DFT results

## Fe3Se4 in C2/m, no. 12, -2% uniaxial deformation along [100]
GGA-PBEsol results
net magnetization: 0.3 μB per atom
observed: unstrained Fe3Se4 (C2/m): saturation moment per atom = 0.09857 μB (experimental value quoted from Adachi 1961)

## BiInSe3 in R3m, no. 160
r2SCAN+D3(BJ) results
volume per atom: 27 Å3/atom